Simulation summary

GeSi5N8 [R-3m] was studied in HSE06@PBE, where its computed energy band gap equals 3.63 eV.
TiNbC2 [No. 123] was studied in PBE, where its computed energy band gap equals 0.00 eV.
HfNb4N5 [No. 87] was studied in PET-OMAD-S (machine-learned potential), where its single-crystal elastic constant C44 equals 88.00 GPa.
Within PBE, CaZn2 [No. 191] (-2% biaxial strain parallel to (0001)) is found to have a N(E) within ~0.2 eV of E_F of 0.672 states/eV per atom, an avg. Fermi velocity v_F of 6.304 10⁵ m/s and a mean in-plane normal stress in the tension-positive convention of -1.199 GPa.
La3YO6 [P3m1] (-2% uniaxial strain along [1-100]) was studied in PBE, where its average strain perpendicular to the loading direction equals 1.009 %.
Within PET-OMat-S (machine-learned potential), FeCo4Ni3 [No. 156] is found to have a frequency of the lowest Γ-point optical mode (negative values denote imaginary frequencies) of 54.15 cm-1.
Ru3Pt [No. 25] (-0.8% axial strain in the [010] direction) was studied in PET-OMat-S (machine-learned potential), where its elastic strain energy equals 1.231 meV atom⁻¹ and its uniaxial normal stress (compression negative) equals -3.409 GPa.
Within PBEsol0, NiBi2SiO6 [No. 146] is found to have a computed energy band gap of 5.13 eV.
Cd2SeTe [P-4m2] (+1% biaxial strain in the (001) plane) was studied in Stillinger-Weber (force field), where its elastic strain energy equals 1.393 meV atom⁻¹ and its mean in-plane normal stress in the tension-positive convention equals 0.720 GPa.
Within HSE06@PBE, Al4TeSeS2 [No. 156] is found to have a computed energy band gap of 0.91 eV.
Li2ScCoF7 [No. 74] was studied in PBE+U, where its lattice parameter along the a axis equals 7.537 angstrom, its length of lattice vector b equals 10.59 angstrom and its c-axis lattice parameter equals 7.053 angstrom.
AgAu3O2 [No. 166] was studied in PBEsol (remark: without LO-TO splitting), where its highest phonon wavenumber at q = 0 (without LO–TO splitting) equals 565 cm-1.
Within LDA, Ta2Ru2Ni3Si8 [R3m] (remark: doubtful: it includes the strain energy of another functional's geometry) is found to have an enthalpy of formation of -0.35 eV per atom.
Within PET-MAD-S 1.6 (machine-learned potential), HfSnGeSi3N8 [No. 6] is found to have a V/N of 12.5 Å^3/atom.
Within PBEsol, HfGeO4 [No. 31] (under biaxial strain of +1.6% in the (001) plane, other dimensions fixed) is found to have a ⟨d_NN⟩ of 1.847 angstrom, a minimum distance from Hf to its nearest neighbors of 1.936 angstrom and a maximum distance from Hf to its first-shell neighbors of 2.095 angstrom.
Sn3SeTe2 [No. 164] was studied in PET-OMAD-S (machine-learned potential), where its V/N equals 29.3 Å^3/atom.
HfTe5 [No. 63] (-2% biaxial strain parallel to (010)) was studied in PBE, where its computed energy band gap equals 0.00 eV. In experiments on unstrained HfTe5 (Cmcm), the band gap is 0.01 eV (single crystal, 15 K, ARPES).
Within PBEsol, Ta2CoAl [No. 47] (remark: doubtful) is found to have an avg. Fermi velocity v_F of 3.158 10⁵ m/s.
Co3NiGe2 [Pm] (+4.5% shear strain between [100] and [010]) was studied in vdW-DF-cx, where its N(E) within ~0.4 eV of E_F equals 1.006 states/eV per atom, its spin polarisation near the Fermi level equals -16.41 % and its maximum spin magnetic moment on a single atom equals 0.490 μ_B.
Within HSE06@PBE, Ge2BiSb3S8 [Cm] (remark: doubtful: the step to a band edge, which was taken from another method's bands, may not hold here) is found to have a computed E_g (direct) of 0.218 eV.
BAlSb2 [No. 115] (+2.4% strain along [110], no Poisson relaxation) was studied in MACE-MPA-0 (machine-learned potential), where its frequency of the lowest Γ-point optical mode (negative values denote imaginary frequencies) equals 81.73 cm-1.
Al2PAs [No. 115] (+2% strain along [110], no Poisson relaxation) was studied in PBEsol (remark: without LO-TO splitting), where its highest phonon wavenumber at q = 0 (without LO–TO splitting) equals 427 cm-1.
Within PBE+D3(BJ), In3GaSe3S [No. 156] (+2.25% biaxial strain parallel to (0001)) (remark: doubtful: the gap is so narrow that the bands may be crossed or inverted) is found to have a computed E_g (direct) of 0.062 eV.
IrNi2Si6 [No. 139] was studied in PBE, where its enthalpy of formation equals -0.42 eV per atom.
Within MACE-MPA-0+D3(BJ) (machine-learned potential), PbAl2HfO6 [Imm2] (remark: without LO-TO splitting) is found to have a highest phonon wavenumber at q = 0 (without LO–TO splitting) of 753 cm-1.
Within PBE, orthorhombic Ba2LaCu3O7 (+3% biaxial strain parallel to (001)) (remark: doubtful) is found to have a N(E) within ~0.4 eV of E_F of 0.426 states/eV per atom.
Within PBEsol, Li2TaNbO6 [No. 146] (at a pressure of 1.5 GPa) is found to have a hole effective mass m_h* harmonically averaged over directions of 2.117 m_e.
Within PBEsol, CsCoCl3 [No. 166] (with the lattice vectors of CsMnCl3) is found to have a total magnetic moment per atom of 0.60 μ_B/atom.
Within PET-OMAD-S (machine-learned potential), CdHgZn2Se4 [No. 156] (40% unlike-species pairs, P3m1 ordering) is found to have a V/N of 25.3 Å^3/atom.
Within revPBE, ZrSi2 [No. 70] (+3% biaxial strain parallel to (001)) is found to have a N(E) within ~0.2 eV of E_F of 0.345 states/eV per atom.
Sr2AgGaO4 [No. 123] ([110], [001] shear strain component = +1.5%) was studied in PBE, where its elastic strain energy equals 0.159 meV atom⁻¹ and its shear stress τ equals 0.224 GPa.
AlN [No. 216] (at a pressure of 3 GPa) was studied in PBE, where its V/N equals 10.5 Å^3/atom. In the lab, AlN (P63mc) at ambient pressure shows a volume of 10.43 Å³/atom (diffraction).